DFT results

DFT (r2SCAN) run on Ba2LuBiO6 in Fm-3m finished: calculated band gap = 2.3 eV
DFT-PBEsol run on CuAgSc2S3Te in Cm, on the lattice of CuAgAl2S3Te finished: mean electron mass = 0.66 m_e
hybrid DFT (HSE06) run on trigonal PbZn3SSe3 in P3m1, No. 156 finished: calculated smallest direct gap = 2.198 eV, hole mass (harmonic mean over directions) = 0.491 m_e
MACE-MPA-0 (machine-learned potential) run on C15 ZrCr2 finished: volume = 15 Å³/atom; vs expt.: volume 15.65 Å³/atom (diffraction)
DFT (r2SCAN) run on wadsleyite (Mg2SiO4), +2.4% isotropic strain within the (001) plane (remark: doubtful) finished: hole mass (harmonic mean over directions) = 2.291 m_e
hybrid DFT (HSE06) run on monoclinic NbCrTi4Si2C8 in Pm, No. 6 finished: largest spin moment on one atom = 2.275 μB
r²SCANh run on orthorhombic Li2HgSiSe4 in Pmn21, No. 31 finished: calculated smallest direct gap = 2.435 eV, median energy of the optical transitions = 6.409 eV
DFT (r2SCAN) run on tetragonal Sr3HfSnO7 in I4mm, No. 107, cell parameters taken from Ca3HfSnO7 finished: mean distance to the nearest neighbour = 2.122 Å, mean distance from the Sr site to its first shell of neighbours = 2.748 Å
DFT (r2SCAN) run on tetragonal HfTiCu in P4/nmm, No. 129, -1.5% isotropic strain within the (110) plane finished: volume = 17 Å³/atom
MACE-MPA-0 (machine-learned potential) run on tetragonal Ca2Cu2ZnO2S2 in I4/mmm, No. 139 finished: elastic constant C44 = 32.48 GPa, Poisson's ratio (Hill average) = 0.279, longitudinal speed of sound in a polycrystal = 5.495 km/s, transverse speed of sound in a polycrystal = 3.041 km/s, elastic Debye temperature = 410.7 K
DFT (r2SCAN) run on monoclinic BaSrBi4O12 in C2/m, No. 12, -0.8% isotropic strain within the (001) plane (remark: doubtful) finished: hole mass (harmonic mean over directions) = 4.252 m_e
HSE06+D3 run on tetragonal CO2 in P42/mnm, No. 136, 2 GPa finished: mean electron mass = 0.72 m_e
rev-vdW-DF2 run on hexagonal HfMoS2Te2 in P-6m2, No. 187 finished: lattice constant a = 3.522 Å, lattice constant c = 13.02 Å, density = 7.051 g/cm³, mean distance to the nearest neighbour = 2.648 Å
DFT-PBEsol run on Rb2AgF5 in P4/mmm, -1.5% uniaxial strain along [100] finished: volume = 19 Å³/atom
DFT (r2SCAN) run on monoclinic RuBi2O6 in C2/m, No. 12, +1.6% isotropic strain within the (100) plane finished: longest distance from Bi to its first shell of neighbours = 2.729 Å, strain normal to the (100) plane = -1.936 %
DFT (LDA) run on cubic Hf3Ru in Pm-3n, No. 223, cell parameters taken from Nb3Ru finished: calculated band gap = 0.0 eV